DFT results

At the HISS level, spinel magnesium orthogermanate (-1.5% uniaxial strain along [001]) (remark: without LO-TO splitting) shows a highest zone-center phonon of 824 cm-1. Experiment gives unstrained Mg2GeO4 (Fd-3m) a highest zone-centre phonon of 777 cm⁻¹ (powder, Raman).
According to HISS+SOC, Cd3In2GaP3Se3 (Cm) (at 3 GPa) (remark: without LO-TO splitting) has a highest zone-center phonon of 386 cm-1.
At the PET-MAD-S 1.6 (machine-learned potential) level, Fr4BiAsSb4 (Fmm2) (remark: without LO-TO splitting) shows a highest zone-center phonon of 227 cm-1.
According to r2SCAN, SrGaB2O6 (R-3) (+1% biaxial strain in the (0001) plane) (remark: without LO-TO splitting) has a highest zone-center phonon of 1224 cm-1.